Simulation summary

| compound | symmetry | case | method | remark | result | experimental value |
|---|---|---|---|---|---|---|
| lanthanum tantalate | P2/c, No. 13 | - | PET-OMat-S (machine-learned potential) | without LO-TO splitting | top optical phonon 766 cm⁻¹ | LaTaO4 (P21/c): highest zone-centre phonon = 832 cm⁻¹ (polycrystal, 97.5% dense, infrared reflectivity fit) |
| AgLa3S7Sn | P6_3, hexagonal | with the lattice vectors of La3AgGeS7 | HSE06@PBE | - | computed smallest direct gap 3.403 eV | - |
| RuGa$_3$ | P4$_2$/mnm, No. 136 | - | r²SCAN | - | mean electron mass 0.65 electron masses | - |
| TiSSe | P-3m1 | on the lattice of HfSSe | HSE | - | computed band gap 0.39 eV | - |
| PtCuSn$_2$ | P-3m1, No. 164 | - | PET-OMat-S (machine-learned potential) | - | shear modulus (Hill average) 23.02 GPa; Young's modulus (Hill average) 64.07 GPa; elastic constant C11 114.6 GPa; elastic constant C12 93.05 GPa; elastic constant C13 75.97 GPa; elastic constant C33 170.5 GPa | - |
| SnGeBi$_4$Te$_8$ | - | 2D sheet, -1% uniaxial strain in its plane, at right angles to a shortest lattice vector | HSEsol | doubtful: the k-points may have missed a band edge, or a crossing of bands | computed band gap 0.45 eV | - |
| B6P | R-3m | at 3 GPa | AM05 | - | lowest optical phonon at the zone centre (negative if imaginary) 324.6 cm⁻¹ | - |
| TmFe12B6 | #166 | - | GGA-PBE | - | lattice constant a 9.525 Å; lattice constant c 7.393 Å | - |
| hafnia | - | 2D sheet | HSE | - | computed band gap 6.55 eV | - |
| rhombohedral CsGeBr3 | R3m | +2% biaxial strain in the (0001) plane | GGA-PBE | - | energy relative to the unstrained cell 1.248 meV/atom; mean in-plane stress, positive in tension 0.267 GPa | - |
| Ti$_3$HfCN$_3$ | Amm2, No. 38 | - | DFT-LDA | - | density of states within about 0.2 eV of the Fermi level 0.376 states/eV per atom | - |
| AuCu2 | P-3m1 | - | GGA-PBEsol | - | volume 13.7 Å³ per atom | - |